Calculated properties

Q: What does EAM (force field) give for Co6 Ta7 in R-3m, #166 (+2% strain applied along the [0001] axis)?
A: The volume per atom is 15 Å^3/atom.

Q: What does OFR2 give for L21 MnCo2Sb?
A: The volume per atom is 13 Å^3/atom.

Task: estimate the DFT-r2SCAN result for ordered In0.5Al0.5BAs2 in I-42m, #121.
Answer: volume per atom 19 Å^3/atom

Q: What does r2SCAN+rVV10 give for As1 S3 Sn1 in C2/m, #12?
A: The volume per atom is 24 Å^3/atom.

Task: estimate the DFT-r2SCAN result for Ge1 Hf2 in I4/mcm, #140 ((110)-plane biaxial strain: +0.8%).
Answer: volume per atom 19 Å^3/atom

Task: estimate the DFT-PBEsol result for O3 Pb1 Sn1 in I4/mcm, #140 ((001)-plane biaxial strain: -1.5%).
Answer: volume per atom 13 Å^3/atom
In the lab, unstrained O3 Pb1 Sn1 (Fd-3m) shows a volume of 15.39 Å³/atom (diffraction).

Task: estimate the DFT-PBEsol result for Ir2 Mn1 Zn1 in R-3m, #166.
Answer: volume per atom 13 Å^3/atom

Q: What does r2SCAN+rVV10 give for C4H2N2O4 in P21/c, #14 (4.5 GPa)?
A: The volume per atom is 8 Å^3/atom.

Q: What does DFT-PBEsol give for Al2 Ge1 O6 Zn1 in P4/mmm, #123?
A: The volume per atom is 10 Å^3/atom.

Q: What does Stillinger-Weber (force field) give for Hg1 S4 Te2 Zn5 in R3, #146?
A: The volume per atom is 24 Å^3/atom.

Task: estimate the DFT-PBEsol result for Al2 S1 Se1 Te1 in Cm, #8.
Answer: volume per atom 26 Å^3/atom

Task: estimate the SG4 result for Ga4 Zr3 in Immm, #71.
Answer: volume per atom 18 Å^3/atom

Q: What does DFT-r2SCAN give for Ba1 O3 Sn1 in R-3, #148 (5 GPa)?
A: The volume per atom is 15 Å^3/atom.
As measured, Ba1 O3 Sn1 (Pm-3m) at ambient pressure has a volume of 13.87 Å³/atom (diffraction).

Q: What does MACE-MPA-0 (machine-learned potential) give for Mn3 Ta5 in P4/mmm, #123 (+0.75% strain applied along the [001] axis)?
A: The volume per atom is 15 Å^3/atom.

Task: estimate the DFT-PBEsol result for ordered Rb0.5Li0.5AgTe in P-3m1, #164.
Answer: volume per atom 27 Å^3/atom

Q: What does PET-MAD-S 1.6 (machine-learned potential) give for Zr4Pt2NiPd in Pm?
A: The volume per atom is 19 Å^3/atom.

Task: estimate the DFT-PBEsol result for wurtzite-stannite Cu2ZnSiS4 (+0.75% strain applied along the [001] axis).
Answer: volume per atom 18 Å^3/atom
Experimentally, unstrained Cu2ZnSiS4 (Pmn21) has a volume of 18.26 Å³/atom (296 K, diffraction).

Q: What does DFT-PBEsol give for Cr1 Sn2 in P6222, #180 ((0001)-plane biaxial strain: +1.5%)?
A: The volume per atom is 20 Å^3/atom.
In experiments on unstrained Cr1 Sn2 (Fddd), the volume is 19.68 Å³/atom (diffraction).

Q: What does SevenNet-0 (machine-learned potential) give for GaIn3AlN5 in R3m?
A: The volume per atom is 14 Å^3/atom.

Q: What does DFT-HSE06 give for Co4 Sn1 U1 in F-43m, #216?
A: The volume per atom is 13 Å^3/atom.

Q: What does r2SCAN+SOC give for Cu1 Ni2 Sn1 in Fm-3m, #225 ((111)-plane biaxial strain: -3%)?
A: The volume per atom is 13 Å^3/atom.
Measurements on unstrained Cu1 Ni2 Sn1 (Fm-3m) find a volume of 13.05 Å³/atom (diffraction).

Task: estimate the DFT-r2SCAN result for Al1 Si1 Ta1 in P21/m, #11 ((010)-plane biaxial strain: -0.75%).
Answer: volume per atom 15 Å^3/atom

Q: What does DFT-PBEsol give for ordered Mg0.75Hg0.25Te0.25Se0.75 in R3m, #160?
A: The volume per atom is 28 Å^3/atom.

Task: estimate the r2SCAN+rVV10 result for Ag3 Ni1 Pt2 in C2/m, #12.
Answer: volume per atom 15 Å^3/atom